AM05 gives Cu1 Lu1 S3 Sr1 in Cmcm a volume of 21 Å³/atom. Experimentally, it has a volume of 21.15 Å³/atom (298 K, diffraction). optB88-vdW gives Ca1 Cl1 F1 in P4/nmm (under biaxial strain of +1.5% in the (001) plane, other dimensions fixed) (remark: doubtful) a hole mass (harmonic mean over directions) of 1.633 m_e.